Computed values

Calculations on tetragonal perovskite BaTiO₃ (-1.5% biaxial strain parallel to (100)) with GGA-PBEsol (remark: without LO-TO splitting) yield a highest zone-center phonon of 504 cm⁻¹. Experimentally, unstrained BaTiO3 (P4mm) has a highest zone-centre phonon of 515 cm⁻¹ (single crystal, Raman).
Calculations on anatase HfO2 (space group I41/amd) with GGA-PBE (remark: without LO-TO splitting) yield a highest zone-center phonon of 639 cm⁻¹. Experimentally, HfO2 (monoclinic, P21/c) has a highest zone-centre phonon of 774 cm⁻¹ (highest Raman-active mode, Raman spectroscopy).
Calculations on chalcopyrite CuGaSe₂ (space group I-42d) (4 GPa) with GGA-PBE (remark: without LO-TO splitting) yield a highest zone-center phonon of 252 cm⁻¹. Experiment gives CuGaSe2 (I-42d) at ambient pressure a highest zone-centre phonon of 257 cm⁻¹ (polarised infrared reflectivity).
Calculations on Li₆FePb₂ (space group P-62m) with MACE-MPA-0 (machine-learned potential) (remark: without LO-TO splitting) yield a highest zone-center phonon of 309 cm⁻¹.
With PET-OMAD-S (machine-learned potential), we obtain for CsCl-type ZrRu (remark: without LO-TO splitting) a highest zone-center phonon of 181 cm⁻¹.
Calculations on BeCd₃O₄ (space group I-42m) with PET-OMat-S (machine-learned potential) (remark: without LO-TO splitting) yield a highest zone-center phonon of 610 cm⁻¹.
With GGA-PBEsol, we obtain for α-Ti (space group P6₃/mmc) (remark: without LO-TO splitting) a highest zone-center phonon of 193 cm⁻¹.
With SevenNet-0 (machine-learned potential), we obtain for BaZnFeH6 (space group F-43m) (remark: without LO-TO splitting) a highest zone-center phonon of 1639 cm⁻¹.
Calculations on AuCuSnBi (space group P2/m) with MACE-MPA-0 (machine-learned potential) (remark: without LO-TO splitting) yield a highest zone-center phonon of 173 cm⁻¹.
Calculations on Ga₂AlSb₃ (space group Imm2) with MACE-MPA-0 (machine-learned potential) (remark: without LO-TO splitting) yield a highest zone-center phonon of 282 cm⁻¹.
With GGA-PBE, we obtain for Mg₂PCl (space group R3m) (+2.4% (0001) biaxial strain, out-of-plane dimension fixed) (remark: without LO-TO splitting) a highest zone-center phonon of 383 cm⁻¹.
Calculations on ordered Si₀.₅Ge₀.₅ (space group Pmna) (-1% biaxial strain parallel to (001)) with GGA-PBEsol (remark: without LO-TO splitting) yield a highest zone-center phonon of 496 cm⁻¹. Experiment gives Si0.5Ge0.5 (diamond-type random alloy, Fd-3m) a highest zone-centre phonon of 490 cm⁻¹ (film, 300 K, Raman scattering).